triclinic MgC5P2H16O9Cl2 (P-1, #2), neutral O monovacancy (site 1 of 9), 70-atom simulation cell by rVV10 => calculated maximum bandgap in the neighbourhood of the Fermi energy 4.392 eV, calculated energy separation between the highest filled and lowest empty states 4.392 eV
trigonal Sc2InAl3N6 (P-3m1, #164), neutral Sc on the Al site (site 2 of 2), 48-atom simulation cell by DFT-HSE06 => calculated maximum bandgap in the neighbourhood of the Fermi energy 2.303 eV, calculated energy separation between the highest filled and lowest empty states 2.303 eV
tetragonal HgZn4S5 (I-4, #82), neutral Hg monovacancy, 40-atom simulation cell by DD-r2SCANH (remark: doubtful: the run may have ended in a false, metastable or unconverged electronic or spin state) => calculated maximum bandgap in the neighbourhood of the Fermi energy 2.694 eV, calculated energy separation between the highest filled and lowest empty states 0.000 eV, net spin magnetization integrated over the cell 0.250 μ_B, max. atomic spin moment ms 0.053 μ_B
trigonal Ga8Se5S3 (P3m1, #156) by DFT (LDA) => calculated maximum bandgap in the neighbourhood of the Fermi energy 0.959 eV, calculated energy separation between the highest filled and lowest empty states 0.959 eV
rhombohedral K2SnTeO6 (R3, #146), neutral interstitial Te, 30-atom simulation cell by EV93 => calculated maximum bandgap in the neighbourhood of the Fermi energy 2.142 eV, calculated energy separation between the highest filled and lowest empty states 0.895 eV
galena (PbS), Se substituting for S, 3.7% Se substitution by DFT-HSE06 => calculated maximum bandgap in the neighbourhood of the Fermi energy 0.857 eV, calculated energy separation between the highest filled and lowest empty states 0.857 eV [lab value: undoped PbS (Fm-3m): band gap 0.42 eV (300 K)]
tetragonal Ge3Si5 (I-42m, #121) by DFT-PBEsol => calculated maximum bandgap in the neighbourhood of the Fermi energy 0.378 eV, calculated energy separation between the highest filled and lowest empty states 0.378 eV
rhombohedral Al6Ge5 (R-3c, #167), P substituting for Ge (6-fold site), 1/30 substitution by r2SCAN+rVV10 => calculated maximum bandgap in the neighbourhood of the Fermi energy 0.560 eV, calculated energy separation between the highest filled and lowest empty states 0.000 eV
Sn2S3Se (P3m1) by PBE0 => calculated maximum bandgap in the neighbourhood of the Fermi energy 2.166 eV, calculated energy separation between the highest filled and lowest empty states 2.166 eV
Cd2SSe (Pmmn) by DFT-HSE06 => calculated maximum bandgap in the neighbourhood of the Fermi energy 0.630 eV, calculated energy separation between the highest filled and lowest empty states 0.630 eV
triclinic K2BaCd2Te4 (P-1, #2), Hg substituting for Cd, 1/6 substitution by DD-RSH-CAM => calculated maximum bandgap in the neighbourhood of the Fermi energy 2.391 eV, calculated energy separation between the highest filled and lowest empty states 2.391 eV
monoclinic CrPS4 (C2/m, #12), Ge substituting for P, 1/6 substitution by DFT-HSE06 => calculated maximum bandgap in the neighbourhood of the Fermi energy 1.457 eV, net spin magnetization integrated over the cell 17 μ_B, max. atomic spin moment ms 3.021 μ_B [lab value: undoped CrPS4 (C2/m): optical gap 1.4 eV (optical absorption edge)]
TaNbO5 (C2) by evGW0@r2SCAN => calculated maximum bandgap in the neighbourhood of the Fermi energy 4.391 eV, calculated energy separation between the highest filled and lowest empty states 4.391 eV
monoclinic HfTi5N4O6 (Cm, #8), vanadium substituting for Ti (site 2 of 5), 1/15 substitution by DD-RSH-CAM => calculated maximum bandgap in the neighbourhood of the Fermi energy 3.645 eV, calculated energy separation between the highest filled and lowest empty states 3.645 eV, net spin magnetization integrated over the cell 1 μ_B, max. atomic spin moment ms 0.832 μ_B
monoclinic Al8As7Sb (Cm, #8), neutral Al monovacancy (site 6 of 8), 32-atom simulation cell by DFT-HSE06 => calculated maximum bandgap in the neighbourhood of the Fermi energy 1.332 eV, calculated energy separation between the highest filled and lowest empty states 0.000 eV
tetragonal Mg2HgZnTe4 (P-4m2, #115), Al substituting for Hg, 1/4 substitution by DFT-PBEsol => calculated maximum bandgap in the neighbourhood of the Fermi energy 1.027 eV, calculated energy separation between the highest filled and lowest empty states 0.000 eV
orthorhombic Ga3Al2B3P8 (P222, #16) by DFT-HSE06 => calculated maximum bandgap in the neighbourhood of the Fermi energy 1.563 eV, calculated energy separation between the highest filled and lowest empty states 1.563 eV
monoclinic InNbO4 (P2/c, #13), Bi substituting for Nb, 1/4 substitution by HSE12s => calculated maximum bandgap in the neighbourhood of the Fermi energy 3.945 eV, calculated energy separation between the highest filled and lowest empty states 3.945 eV
ZnTe (P6422) by M06-SX => calculated maximum bandgap in the neighbourhood of the Fermi energy 1.381 eV, calculated energy separation between the highest filled and lowest empty states 1.381 eV [lab value: ZnTe (sphalerite, F-43m): band gap 2.25 eV (at Γ)]
YScAl2N4 (P2/m), neutral Y vacancy, 32-atom cell by DFT-HSE06 (remark: doubtful: the moment doesn't fit the electron count, so bands are partly filled on this k-mesh) => calculated maximum bandgap in the neighbourhood of the Fermi energy 1.462 eV, calculated energy separation between the highest filled and lowest empty states 0.000 eV, net spin magnetization integrated over the cell 2.5 μ_B, max. atomic spin moment ms 0.333 μ_B
YWN3 (P21/m), Hf substituting for Y, 1 in 8 by AM05 => calculated maximum bandgap in the neighbourhood of the Fermi energy 1.286 eV, calculated energy separation between the highest filled and lowest empty states 0.000 eV
BiSb5Se2Te7 (P3m1), As substituting for Se (3-fold site), 1 in 6 by mBEEF => calculated maximum bandgap in the neighbourhood of the Fermi energy 0.282 eV, calculated energy separation between the highest filled and lowest empty states 0.000 eV
orthorhombic Cs2Ag2HfSe4 (C222, #21), Nb substituting for Hf, 1/4 substitution by N12-SX => calculated maximum bandgap in the neighbourhood of the Fermi energy 1.503 eV, calculated energy separation between the highest filled and lowest empty states 1.067 eV, net spin magnetization integrated over the cell 1 μ_B, max. atomic spin moment ms 0.689 μ_B
monoclinic MgCd3Zn4O8 (Pm, #6) by DFT-r2SCAN => calculated maximum bandgap in the neighbourhood of the Fermi energy 0.801 eV, calculated energy separation between the highest filled and lowest empty states 0.801 eV